Within DFT (r2SCAN), Hf3Si3N8 in Imm2 (at 16 GPa) (remark: doubtful) is found to have a mean electron effective mass of 0.62 m_e. HfZrVSe6 in P3m1 was studied in DFT (r2SCAN), where its density of states within about 0.2 eV of the Fermi level equals 0.314 states/eV per atom, its spin polarisation near the Fermi level equals 1.44 % and its largest spin moment on one atom equals 1.977 μB. Within PET-MAD-S 1.6 (machine-learned potential), ordered KTa₀.₅Nb₀.₅O₃ in Pm (under biaxial strain of -1.5% in the (001) plane) is found to have an energy relative to the unstrained cell of 4.149 meV/atom and a mean in-plane stress, positive in tension of -3.573 GPa. Within MS2, lutetium niobate in P-4m2 (remark: doubtful: it includes the strain energy of another functional's geometry) is found to have a formation energy of -3.02 eV/atom. ordered ZnSn₀.₅Ge₀.₅N₂ in Pc (uniaxial [001] strain of +1.5%) was studied in PET-MAD-S 1.6 (machine-learned potential), where its energy relative to the unstrained cell equals 1.868 meV/atom and its uniaxial stress, positive in tension equals 3.306 GPa. Within HSE06@PBE, NaAlAsI in Fmmm (under biaxial strain of +0.5% in the (010) plane) is found to have a computed smallest direct gap of 2.057 eV. ordered PbS₀.₅Se₀.₅ in R-3m was studied in SevenNet-0 (machine-learned potential), where its volume equals 28.6 Å³/atom. Within DFT-PBE, Mg6CuSn in Amm2 (+1% biaxial strain in the (001) plane) is found to have a longest distance from Cu to its first shell of neighbours of 3.541 Å and a strain normal to the (001) plane of -1.099 %. Cs₂PbSnBr₆ in P4/mmm (ordering with P4/mmm symmetry, 67% of pairs unlike) was studied in SevenNet-l3i5 (machine-learned potential), where its volume equals 42.2 Å³/atom. Within PET-OMat-S+D3(BJ) (machine-learned potential), Y₃Sc₂InN₆ in P2/m (uniaxial [100] strain of +0.75%) is found to have an energy relative to the unstrained cell of 0.603 meV/atom and a uniaxial stress, positive in tension of 2.007 GPa. Within SevenNet-l3i5 (machine-learned potential), Na₂InPb in F-43m is found to have a volume of 28.2 Å³/atom. 2H-tungsten diselenide (uniaxial [11-20] strain of +1%) was studied in DFT (LDA), where its lowest optical phonon at the zone centre (negative if imaginary) equals 26.32 cm⁻¹. Sb2RuAlO6 in C2/m (at 6 GPa) was studied in PET-OMat-S (machine-learned potential), where its volume equals 11.7 Å³/atom. AgScSe2 in I41/amd (+1% uniaxial strain along [110]) was studied in DFT-PBE, where its volume equals 22.7 Å³/atom. Within DFT-PBEsol, Nb4Co7Cu in P2/m (+1% uniaxial strain along [001]) is found to have a density of states within about 0.4 eV of the Fermi level of 1.459 states/eV per atom, an energy relative to the unstrained cell of 1.093 meV/atom and a uniaxial stress, positive in tension of 2.602 GPa. Within DFT-PBEsol, Pd₃Co₃GeSi₂ in P-6 (collinear AFM, moments changing sign from one (0001) plane to the next) is found to have a density of states within about 0.4 eV of the Fermi level of 0.909 states/eV per atom and a largest spin moment on one atom of 0.441 μB. Within DFT-PBEsol, SnSi₂ in I-4m2 (under biaxial strain of -1.5% in the (001) plane) is found to have a computed band gap of 0.19 eV. ordered Sn₀.₇₅Ge₀.₂₅O₂ in Cmmm (under uniaxial strain of +2% in the [010] direction, other dimensions fixed) was studied in HSE06@PBE, where its computed band gap equals 2.51 eV. Within DFT-PBE, Pb₆SeS₂Te₃ in P31m is found to have a hole mass (harmonic mean over directions) of 0.527 m_e. IrNi in P4/mmm (lattice fixed to that of CoNi) was studied in DFT (LDA), where its largest spin moment on one atom equals 0.000 μB. trigonal Te in P3121 was studied in PET-MAD-S 1.6+D3(BJ) (machine-learned potential) (remark: without LO-TO splitting), where its highest zone-center phonon frequency equals 135 cm-1. In experiments on Te (P3121), the highest zone-centre phonon is 141 cm⁻¹ (Raman at room temperature). Within PET-OMAD-S (machine-learned potential), Cd4Te3Se in P-43m (+1.5% biaxial strain in the (111) plane) is found to have a lowest optical phonon at the zone centre (negative if imaginary) of 35.24 cm⁻¹. Within DFT-PBEsol, rock-salt titanium nitride in Fm-3m (uniaxial [001] strain of +1.5%) is found to have a lowest optical phonon at the zone centre (negative if imaginary) of 489.1 cm⁻¹. Within PBE+D3, Ga4Te3S in P3m1 (-1% biaxial strain in the (0001) plane) is found to have an energy relative to the unstrained cell of 1.656 meV/atom and a mean in-plane stress, positive in tension of -0.885 GPa. Within DFT-PBE, LiBr in F-43m is found to have a computed smallest direct gap of 5.002 eV. Measurements on LiBr (NaCl structure, Fm-3m) find a band gap of 7.95 eV. Within DFT-PBEsol, CdHfBi₂ in R-3m is found to have a density of 10.92 g/cm³, a mean distance to the nearest neighbour of 3.181 Å, a lattice constant a of 3.290 Å, a lattice constant c of 34.51 Å and a mean distance from the Hf site to its 6 nearest neighbours of 3.145 Å. indium phosphide in Pa-3 was studied in CHGNet 0.3.0 (machine-learned potential) (remark: without LO-TO splitting), where its highest zone-center phonon frequency equals 196 cm-1. As measured, InP (zinc blende, F-43m) has a highest zone-centre phonon of 302 cm⁻¹ (confocal micro-Raman). Within PBE+D3, ordered Cu₃Al₀.₅Ga₀.₅ in Pmm2 is found to have a density of states within about 0.2 eV of the Fermi level of 0.311 states/eV per atom. Within DFT-PBE, dhcp Pd in P63/mmc is found to have a lowest optical phonon at the zone centre (negative if imaginary) of 51.44 cm⁻¹. Within DFT (LDA), MgScSe₂I in I-4m2 (P = 6 GPa) is found to have a lowest optical phonon at the zone centre (negative if imaginary) of -43.35 cm⁻¹. Mn2FeCo in Immm (+0.8% biaxial strain in the (001) plane) was studied in DFT-PBEsol (remark: doubtful), where its density of states within about 0.2 eV of the Fermi level equals 1.351 states/eV per atom, its mean Fermi velocity equals 2.296 10⁵ m/s, its largest spin moment on one atom equals 2.127 μB and its energy relative to the unstrained cell equals 1.682 meV/atom. Na3GaF6 in Fm-3m was studied in SevenNet-0 (machine-learned potential), where its volume equals 13.8 Å³/atom.